Calculated properties

formula; symmetry; system; theory; remark; result; measured
cubic AlAs; -; -; DFT-PBE; -; calculated electronic band gap 1.50 eV; band gap 2.23 eV (zincblende, 0 K)
monoclinic ordered Mg0.5Zn2.5Al2N4; C2, No. 5; -; DFT-PBEsol; -; direction-averaged hole mass mh (harmonic mean) 1.284 m0; -
Ti; -; (11-20)-oriented film, ≈9 Å thick, Ti → Nb substitution at the outermost Ti sites; DFT-PBE; -; "mean nearest-neighbor separation 2.771 angstrom; geometric thickness (center to center of the outermost atoms) 6.952 angstrom; nearest-neighbour distance from a substitution site to the rest of the slab 2.753 angstrom"; -
monoclinic ordered Zr1.5Ti1.5VC2N2; P2/m, No. 10; -; DFT-PBE; -; "density of states N(E) averaged over approximately EF ± 0.4 eV 0.411 states/eV per atom; ΔH_mix relative to Ti3VC2N2 (R-3m) and Zr3VC2N2 (R-3m) 47.08 meV atom⁻¹"; -
orthorhombic perovskite LaGaO3; -; (100)-oriented surface, 5.5 Å thin film; DFT-PBEsol; -; surface energy σ 1.07 J/m2; -
Pd; Fm-3m; -; LAK; -; V/N 16.3 Å^3/atom; volume 14.71 Å³/atom (diffraction)
trigonal Mo1 P1; P3m1, No. 156; -; DFT (LDA); -; density of states N(E) averaged over approximately EF ± 0.4 eV 0.413 states/eV per atom; -
GeSiCSn; P3m1; (11-20) surface, 3.7 Å film; PBE+D3(BJ); -; calculated electronic band gap 0.76 eV; -
monoclinic ordered RbCsSe1.5S1.5; Cm, No. 8; -; PBE0@PBE; -; calculated Eg (direct) 2.687 eV; -
trigonal C4 Si3 Ti1; P3m1, No. 156; substitutional N on the C site (site 4 of 4), substitution level 1/16; vdW-DF-cx; doubtful; "total spin moment ms of the cell 0.331 μ_B; largest local magnetic moment (spin contribution) 0.077 μ_B"; -
orthorhombic Ge2 Pd1 Pt1; Pmn21, No. 31; -; DFT-PBEsol; -; V/N 16.0 Å^3/atom; -
rock-salt ZrC; Fm-3m; N substituting for C, 1 in 16; DFT-PBE; -; "lattice parameter a 4.703 angstrom; average distance from the impurity site to the 6 nearest atoms 2.353 angstrom; relative change in mean atomic volume -0.414 %"; -
hexagonal B1 N1; P-6m2, No. 187; free-standing 2D crystal, 3-layer-thick film; DFT (LDA); -; cleavage energy Ecl 0.16 J/m2; -
half-Heusler LiZnAs; F-43m, No. 216; -; DFT-r2SCAN; -; compression modulus 61 GPa; -
rock-salt TaC; Fm-3m; (110) surface, 6.3 Å film; DFT (LDA); doubtful: it includes the strain energy of another functional's geometry; surface energy σ 3.95 J/m2; TaC (phase not stated): mean surface energy 1.29 J/m² (1373 K)
monoclinic Cd3 Mg1 O6 Zn2; Cm, No. 8; -; MACE-MPA-0 (machine-learned potential); -; V/N 12.0 Å^3/atom; -
orthorhombic Ge1 Mo1 Si1; Cmmm, No. 65; -; PET-MAD-S 1.6 (machine-learned potential); -; enthalpy of formation -0.25 eV per atom; -
cubic GaAs; -; neutral Ga vacancy, calculated in a cell of 54 atoms; DFT-HSE06; -; "calculated largest Eg near the Fermi energy 0.804 eV; calculated gap between the highest occupied and lowest unoccupied levels 0.147 eV; largest local magnetic moment (spin contribution) 0.252 μ_B"; undoped GaAs (zincblende, F-43m): band gap 1.43 eV
B1 Cr1; -; (001)-oriented film, ≈7 Å thick, Cr → Fe substitution at the outermost Cr sites; DFT (LDA); -; E_vac − EF 5.15 eV; -
trigonal Hf1 S1 Se1; P-3m1, No. 164; free-standing 2D crystal, 3-layer-thick film; DFT (LDA); -; E_vac − E_VBM 5.88 eV; -
orthorhombic ordered Ge0.5Si0.5O2; C2221, No. 20; (110)-oriented surface, 15.0 Å thin film; DFT-PBE; -; CBM depth below vacuum 4.49 eV; -
monoclinic ordered TiGe0.5Si1.5; P2/c, No. 13; substitutional Nb on the Ti site (14-fold site), Nb doping level: 25%; TPSS; -; density of states N(E) averaged over approximately EF ± 0.4 eV 0.295 states/eV per atom; -
rhombohedral Al1 In2 O6 Sc1; R3, No. 146; -; MACE-MPA-0+D3(BJ) (machine-learned potential); -; "stiffness matrix element C44 83.84 GPa; highest zone-center phonon frequency of the computed cell 647.6 cm-1; ΔH_mix relative to ScAl3O6 (R3) and ScIn3O6 (R3) 21.74 meV atom⁻¹; ν_VRH 0.297; longitudinal wave speed cL in a polycrystal 7.063 km s⁻¹; polycrystalline shear wave velocity 3.796 km s⁻¹"; -
β-MgCl2; P-3m1, No. 164; neutral Li at an interstitial site, 27-atom host supercell, Mg-rich regime; DFT (LDA); doubtful: it includes the strain energy of another functional's geometry; E_f 1.25 eV; -